GGA-PBE gives the LaMn<sub>2</sub>Ge<sub>2</sub> (101) surface (I4/mmm) (11.3 Å thick layer) an electron work function of 4.29 eV.

Vashishta (force field) gives alpha-quartz silicon(IV) oxide (P3<sub>2</sub>21) an atomic volume of 12.6 A^3/atom. Experimentally, SiO2 (P3221) has a volume of 12.57 Å³/atom (diffraction).

MACE-MPA-0 (machine-learned potential) predicts that C16 Zr<sub>2</sub>Ni has an atomic volume of 18.7 A^3/atom. In experiments on it, the volume is 18.47 Å³/atom (diffraction).

r²SCAN predicts that a N-on-O substitution in CsBe<sub>2</sub>BO<sub>3</sub>F<sub>2</sub> (R32) (1 in every 12 substituted) has a total spin magnetic moment of the cell of 1 μ_B and a largest atomic spin magnetic moment of 0.425 μ_B.

PET-OMAD-S (machine-learned potential) predicts that the In<sub>3</sub>P<sub>2</sub>As (11-20) surface (P3m1) (6.4 Å thick layer) has a surface energy of 0.66 J/m2.

SevenNet-l3i5 (machine-learned potential) predicts that ordered Sc<sub>0.5</sub>In<sub>0.5</sub>N (C2/m) has a bulk modulus B<sub>0</sub> of 179 GPa.

GGA-PBEsol gives BaNi<sub>2</sub>Bi<sub>2</sub>O<sub>8</sub> (R-3) a heat of formation of -1.09 eV per atom.

PBE0@PBE predicts that the yttrium(III) fluoride (10-10) surface (P-3m1) (13.6 Å thick layer) has a conduction band minimum below the vacuum level of 0.97 eV.

GGA-PBEsol gives zinc-blende gallium monoarsenide (F-43m) (remark: doubtful: the gap is so narrow that the bands may be crossed or inverted) a computed energy band gap of 0.09 eV. Measurements on it find a band gap of 1.4 eV (300 K).

GGA-PBE gives a Ni-on-Pt substitution (next to 8 Co, 2 Pd and 2 Pt) in Co<sub>4</sub>Pt<sub>3</sub>Pd (Cmmm) (x_Ni = 16.7%) a DOS near E<sub>F</sub> (about ±0.4 eV) of 1.159 states/eV per atom, a spin polarization near the Fermi level of -63.81 %, a total spin magnetic moment of the cell of 17.97 μ_B and a largest atomic spin magnetic moment of 1.873 μ_B.

WC gives the hcp nickel (0001) surface (P6<sub>3</sub>/mmc) (16.1 Å thick layer) a magnetic moment per atom of 0.63 μB/atom.

r2SCAN+rVV10 gives ordered HfGe<sub>0.5</sub>Si<sub>0.5</sub>O<sub>4</sub> (I-4) an electron effective mass of 1.48 m0.